Calculated properties

DFT-PBE gives calcite-type indium(III) borate (biaxially strained by -0.5% in the (0001) plane) an energy relative to the unstrained structure of 0.496 meV/atom and an avg. in-plane stress (+ = tension) of -1.479 GPa.

DFT-PBEsol gives PbCd2S3 (space group Cc) (-3.6% uniaxial deformation along [010], cell otherwise fixed) a σ_uniaxial (tensile > 0) of -2.689 GPa.

In experiments on Cd0.25Zn0.75S (alloy, P63mc), the band gap is 3.2 eV (film, optical absorption). DFT-r2SCAN predicts that CdZn3S4 (space group P3m1) has a theoretical energy gap of 2.09 eV.

In experiments on unstrained NbN (P-6m2), the volume is 10.44 Å³/atom (diffraction). PET-OMat-S (machine-learned potential) gives WC-type niobium(III) nitride (space group P-6m2) (biaxially strained by -3.6% in the (10-10) plane) a mean atomic volume of 10.6 Å³/atom.

DFT-PBEsol predicts that Ag4OS (space group P-43m) has a frequency of the lowest Γ-point optical mode (negative values denote imaginary frequencies) of 18.35 cm^-1.

DFT-PBEsol gives a 2D slab of manganese diiodide (uniaxial strain ε_xx = -1%, x ∥ shortest lattice vector) a transverse in-plane strain ε_trans of 0.288 %.

DFT-PBE gives Ba2ZrVO6 (space group P4/mmm) an average DOS within approximately ±0.2 eV of the Fermi level of 0.262 states/eV per atom, a spin polarization near the Fermi level of 99.50 % and a maximum site-projected spin moment of 0.947 μ_B.

In experiments on BaTiO3 (Pm-3m), the band gap is 3.41 eV (thermal gap from high-temperature equilibrium conductivity (above 600 C), conductivity minimum vs PO2). r2SCAN0 predicts that cubic barium titanium oxide (space group Pm-3m) has a theoretical energy gap of 4.14 eV.

r2SCAN+D3(BJ)+SOC predicts that boron monophosphide (space group R-3m) has an elastic stiffness constant C33 of 431.5 GPa and an elastic stiffness constant C44 of 154.0 GPa.

DFT (LDA) predicts that Ba2SrCaTi4O12 (space group I4/mmm) (biaxially strained by -1% in the (110) plane) has a theoretical minimum direct band gap of 1.896 eV.

DFT-PBE predicts that CoAu2InBi (space group P3m1) (in the CoAu2InSb lattice) has an average DOS within approximately ±0.2 eV of the Fermi level of 0.904 states/eV per atom, a spin polarization near the Fermi level of -55.68 % and a maximum site-projected spin moment of 1.696 μ_B.

DFT-r2SCAN predicts that ThFe4Al8 (space group I4/mmm) (remark: doubtful) has a Hill shear modulus of 86.84 GPa, an isotropic Young's modulus in the Voigt–Reuss–Hill (VRH) scheme of 208.8 GPa, an elastic stiffness constant C11 of 273.1 GPa, an elastic stiffness constant C12 of 27.95 GPa, an elastic stiffness constant C13 of 44.22 GPa and an elastic stiffness constant C33 of 272.7 GPa.

As measured, Pt3Sn (Pm-3m) has a volume of 16.00 Å³/atom (diffraction). DFT-PBE gives Cu3Au-type Pt3Sn a mean atomic volume of 16.7 Å³/atom.

DFT-r2SCAN gives Sc3AlN4 (space group P21/m) a formation energy per atom of -1.96 eV atom⁻¹.

GFN1-xTB (tight binding) gives WMo3S8 (space group P-6m2) ((0001) biaxial strain, ε_∥ = -2.4%, ε_⊥ = 0) (remark: doubtful: it relaxed to a cell whose proportions differ from the given one's by over 8%) an energy relative to the unstrained structure of 13.40 meV/atom and an avg. in-plane stress (+ = tension) of -5.367 GPa.

DFT-PBE predicts that RuCo4Si10 (space group Immm) has a frequency of the lowest Γ-point optical mode (negative values denote imaginary frequencies) of 71.53 cm^-1.

SevenNet-l3i5 (machine-learned potential) gives GeSi3 (space group P3m1) (pressure: 0.5 GPa) a mean atomic volume of 21.1 Å³/atom.

DFT-r2SCAN predicts that germanium carbide (space group F-43m) (in the SiC lattice) has an average nearest-neighbour interatomic distance of 1.886 Å and a mean bond length between the Ge site and its 4 nearest neighbours of 1.886 Å.

In experiments on Ga3AlN4 (alloy, P63mc), the band gap is 3.95 eV (film, 106 nm, 300 K, spectroscopic ellipsometry). PBE+D3(BJ) predicts that Ga3AlN4 (space group Pm) has a theoretical minimum direct band gap of 2.225 eV.

DFT-r2SCAN gives YGaO3 (space group R32) an elastic stiffness constant C33 of 227.1 GPa, an elastic stiffness constant C44 of 63.14 GPa, a ν (Hill average) of 0.332, an isotropic aggregate V_P of 6.885 km/s, a v_t (polycrystal) of 3.456 km/s and an elastic Debye temperature θ_D of 503.6 K.

DFT-r2SCAN gives Na2FCl (space group R-3m) a theoretical minimum direct band gap of 4.995 eV.

DFT-PBE gives Cu2SeSO8 (space group Amm2) (-3% biaxial strain in the (001) plane, other dimensions held) a magnetic moment of 0.17 μB per atom.

DFT-PBE gives VMoCo2Si2 (space group P-4m2) (at 6 GPa) (remark: doubtful) an average DOS within approximately ±0.2 eV of the Fermi level of 0.926 states/eV per atom.

PBE+U predicts that Mn2P3O10 (space group P21/m) has a maximum site-projected spin moment of 4.380 μ_B.